Calculated properties

| compound | symmetry | system | functional | remark | result | experiment |
|---|---|---|---|---|---|---|
| Hf$_2$Zr$_2$VN$_5$ | R$\bar{3}$m | - | PET-OMat-S (machine-learned potential) | - | G$_H$ 135.6 GPa; polycrystalline Young's modulus (Hill) 342.0 GPa; c$_{11}$ 402.5 GPa; c$_{12}$ 146.4 GPa; c$_{13}$ 164.0 GPa; c$_{33}$ 391.6 GPa | - |
| molybdenum monophosphide | Fm$\bar{3}$m | - | WC | - | formation energy per atom -0.1 eV per atom | - |
| full-Heusler MnCo$_2$Ga | - | - | PBE | - | total magnetic moment per atom 1.0 μB per atom | saturation moment per atom = 1.018 μB (single crystal, 5 K, SQUID magnetometry) |
| ordered Hf$_{0.5}$Zr$_{0.5}$O$_2$ | Pc | +2.4% [010] uniaxial strain, lateral dimensions fixed | SCAN | - | hole conductivity effective mass (directional harmonic mean) 2.086 m₀ | - |
| Sr$_2$TiBiO$_6$ | P4/mmm | - | MACE-MPA-0 (machine-learned potential) | - | B$_0$ 126 GPa | - |
| half-Heusler MnPtSb | - | - | PBE | - | electronic density of states near the Fermi level (within about 0.2 eV) 0.301 states/eV per atom; mean Fermi speed 7.114 10⁵ m/s; spin polarisation in the vicinity of the Fermi level 67.71 %; largest atomic spin magnetic moment 3.783 Bohr magnetons | ordered moment = 4.02 μB (half-Heusler, for Mn, spin moment only, XMCD sum rules) |
| In$_2$AlP$_2$As | P3m1 | - | revTPSS | - | hole conductivity effective mass (directional harmonic mean) 0.168 m₀ | - |
| Cs2AgScCl6 | P4/mmm | - | PBEsol | without LO-TO splitting | maximum zone-center phonon frequency (no LO-TO splitting) 351 1/cm | - |
| NbMo$_3$C$_2$N$_2$ | P3m1 | +0.8% [11$\bar{2}$0] uniaxial strain | PBEsol | - | electronic density of states near the Fermi level (within about 0.2 eV) 0.339 states/eV per atom; energy difference ΔE with respect to the unstrained lattice 1.061 meV per atom; applied uniaxial stress (σ > 0 for tension) 4.243 GPa | - |
| PtNi$_3$Si$_4$ | Pmc2$_1$ | +2% [100] uniaxial strain, lateral dimensions fixed | PBE | - | nearest-neighbor distance averaged over all atoms 2.327 Å; shortest center-to-vertex distance in the Ni coordination polyhedron 2.295 Å; maximum first-shell bond length around nickel 2.841 Å | - |
| In$_2$Ga$_3$AlSb$_6$ | Cm | - | PBE | - | a 23.37 Å; b-axis length 4.494 Å; c-axis lattice parameter 7.799 Å; mass density 5.143 g cm⁻³; nearest-neighbor distance averaged over all atoms 2.720 Å; β (conventional cell) 109.4 ° | - |
| PtTe | P6$_3$/mmc | at 1 GPa | PBEsol | - | electronic density of states near the Fermi level (within about 0.2 eV) 0.533 states/eV per atom; mean Fermi speed 6.893 10⁵ m/s | - |
| rutile tin(IV) oxide | - | -0.75% isotropic strain within the (110) plane | GLLB-SC | - | theoretical E$_{gap}$ 3.3 eV | unstrained SnO2 (P42/mnm): band gap = 3.6 eV (300 K, optical) |
| AsAl$_2$BN$_4$ | Pm | +1.5% isotropic strain within the (001) plane | WC | - | theoretical E$_{gap}$ 1.3 eV | - |
| ordered Hf$_{0.5}$Ti$_{0.5}$MoS$_4$ | C2/m | - | PET-MAD-S 1.6 (machine-learned potential) | - | G$_H$ 36.39 GPa; polycrystalline Young's modulus (Hill) 88.41 GPa; polycrystalline Poisson's ratio ν (Hill average) 0.215; isotropic aggregate V$_P$ 4.569 km/s; aggregate shear-wave velocity V$_S$ 2.753 km/s; elastic-constant Debye temperature T$_D$ 337.0 K | - |
| SnPbSi$_2$Ge$_4$ | Fmm2 | - | PET-MAD-S 1.6 (machine-learned potential) | - | volume 26 Å^3/atom | - |